DFT results

PET-OMat-S (machine-learned potential) run on AgPt4Ca2Sb3 [P-4m2] finished: lowest optical phonon at the zone centre (negative if imaginary) = -43.60 cm⁻¹
rev-vdW-DF2 run on AlGaS3 [R3m] finished: volume = 18.6 Å³/atom
DFT (PBEsol) run on SnAlFe14 [Cmmm] finished: lowest optical phonon at the zone centre (negative if imaginary) = 85.46 cm⁻¹
DFT (PBEsol) run on In3Ir2RuSc3 [P-62m] finished: energy of formation = -0.58 eV/atom
DFT (PBEsol) run on Al2BAs3 [Imm2], +2.25% shear, axes [001] and [100] (remark: without LO-TO splitting) finished: top optical phonon = 598 cm-1
PET-MAD-S 1.6+D3(BJ) (machine-learned potential) run on Ba2SrPbS4 [P2/m] (remark: without LO-TO splitting) finished: top optical phonon = 244 cm-1
PET-OMat-S (machine-learned potential) run on Lu3NiGa2Mg3 [P-62m] finished: volume = 20.8 Å³/atom
GLLB-SC run on SnCd5S5Se [Cm], cell parameters taken from Cd5ZnS5Se finished: calculated smallest direct gap = 2.601 eV
hybrid DFT (HSE06) run on MgHg3S4 [R3m], +4.5% biaxial strain in the (11-20) plane finished: calculated band gap = 0.65 eV
hybrid DFT (HSE06) run on ZrCdTlKS4 [I222] finished: volume = 26.3 Å³/atom
DFT (r2SCAN) run on BaSb4O6 [P4/mmm], on the lattice of BaV4O6 finished: bulk modulus = 453 GPa
DFT (r2SCAN) run on α-TeO2 [P41212], +1% [001] uniaxial strain finished: volume = 15.0 Å³/atom; vs lab value: unstrained TeO2 (P41212): volume 14.66 Å³/atom (diffraction)
DFT (PBEsol) run on NiZrGe [Pnma], +3% [100] uniaxial strain finished: density of states within about 0.4 eV of the Fermi level = 0.467 states/eV per atom, energy relative to the unstrained cell = 8.510 meV/atom, uniaxial stress, positive in tension = 5.951 GPa
DFT (PBEsol) run on Pt9FeW2 [P4/mmm] finished: transverse speed of sound in a polycrystal = 2.254 km/s, elastic Debye temperature = 306.3 K
TASK run on GeBr4 [I-42m], at a pressure of 6 GPa finished: mean electron mass = 0.72 m_e
DFT (LDA) run on ordered Si1.5Ge0.5C [C222] (remark: doubtful: it includes the strain energy of another functional's geometry) finished: energy of formation = 0.22 eV/atom
PET-OMAD-S (machine-learned potential) run on orthorhombic-I ZrO2 [Pbca], +1.6% biaxial strain in the (001) plane, other dimensions held finished: energy relative to the unstrained cell = 8.046 meV/atom, mean in-plane stress, positive in tension = 7.098 GPa
r2SCAN+D3(BJ) run on C5N4 [R3c], at a pressure of 3 GPa finished: mean electron mass = 1.62 m_e
revTPSS run on Sn2SrSe3 [Immm] finished: volume = 28.5 Å³/atom
DFT (r2SCAN) run on In2Al3As4Sb [I-4m2] finished: calculated smallest direct gap = 1.102 eV
TM run on MnBaO2 [P3121] finished: largest spin moment on one atom = 4.257 μB
DFT (PBEsol) run on ErBaP2O8 [P-3m1] finished: energy of formation = -2.71 eV/atom
SevenNet-0 (machine-learned potential) run on SnTa2Se4 [Imm2] finished: volume = 24.4 Å³/atom
PET-OMAD-S (machine-learned potential) run on Zn5Cd2Te7 [R3m], biaxially strained by +1% in the (0001) plane finished: energy relative to the unstrained cell = 1.663 meV/atom, mean in-plane stress, positive in tension = 0.867 GPa
hybrid DFT (HSE06) run on Sc4CoCu2Ga [R-3m], +2.4% biaxial strain in the (10-10) plane finished: density of states within about 0.2 eV of the Fermi level = 0.486 states/eV per atom, energy relative to the unstrained cell = 9.752 meV/atom, mean in-plane stress, positive in tension = 3.753 GPa
DFT (PBEsol) run on Na2CdPb [Cmcm] finished: density = 5.405 g/cm³, mean distance to the nearest neighbour = 3.086 Å, lattice constant a = 9.666 Å, lattice constant b = 7.956 Å, lattice constant c = 5.842 Å, mean distance from the Na site to its 15 nearest neighbours = 3.626 Å
r2SCAN+rVV10 run on PdPtGe2S6 [Cm] finished: density = 4.950 g/cm³, mean distance to the nearest neighbour = 2.255 Å, lattice constant a = 14.23 Å, lattice constant b = 3.472 Å, lattice constant c = 9.140 Å, β of the conventional cell = 108.3 °
LC-ωPBE run on Zn2HgSeTe2 [P3m1], cell parameters taken from PbZn2SeTe2 finished: calculated smallest direct gap = 4.144 eV
DFT (r2SCAN) run on PbPd2 [P63/mmc], biaxially strained by +2% in the (0001) plane finished: strain normal to the (0001) plane = -1.384 %
HSEsol run on OsMnBaO6 [P312], -4.5% biaxial strain in (0001), no Poisson relaxation finished: calculated band gap = 0.00 eV
rVV10 run on beta-O [R-3m] finished: mean electron mass = 2.98 m_e
DFT (PBEsol) run on ZnO [R3m], biaxially strained by -3% in the (10-10) plane finished: volume = 11.5 Å³/atom; vs lab value: unstrained ZnO (P63mc): volume 11.90 Å³/atom (293 K, diffraction)